We ran DFT (PBEsol) on Mg3Zn2CdS3Se3 in Cm and found that its volume is 23 Å³/atom.
When Ta2WSiC4 in P3m1 (+0.75% biaxial strain in the (0001) plane) is calculated with PET-MAD-S 1.6 (machine-learned potential), the volume is 13 Å³/atom.
When Ti2Pt3 in Cmcm is calculated with r2SCAN meta-GGA, the volume is 16 Å³/atom.
We ran r2SCAN meta-GGA on Ag2CaGe in Fm-3m and found that its volume is 20 Å³/atom.
We ran SCAN0 on SiSn in F-43m (+0.75% biaxial strain in the (111) plane) and found that its volume is 27 Å³/atom.
When UCoP2 in P4/nmm is calculated with r2SCAN meta-GGA (remark: doubtful), the volume is 16 Å³/atom.
When Pt2Si3 in P6_3/mmc (at p = 8 GPa) is calculated with PET-OMat-S (machine-learned potential), the volume is 16 Å³/atom.
When Zr8Co3Cu in C222 ((010) in-plane biaxial strain of +0.5%) is calculated with DFT (PBEsol), the volume is 18 Å³/atom.
We ran MACE-MPA-0 (machine-learned potential) on Pt3Ni3GeSi2 in I-4m2 (at p = 2 GPa) and found that its volume is 14 Å³/atom.
When PdNiIn4 in P4/mmm is calculated with MS-PBEl, the volume is 21 Å³/atom.
When V11Mo in Immm is calculated with DFT (PBEsol), the volume is 13 Å³/atom.
In experiments on unstrained C3H5N3O8 (Cmc21), the volume is 10.48 Å³/atom (293 K, diffraction). When C3H5N3O8 in Cmc2_1 ((001) in-plane biaxial strain of -0.5%) is calculated with PET-OMat-S+D3(BJ) (machine-learned potential), the volume is 10 Å³/atom.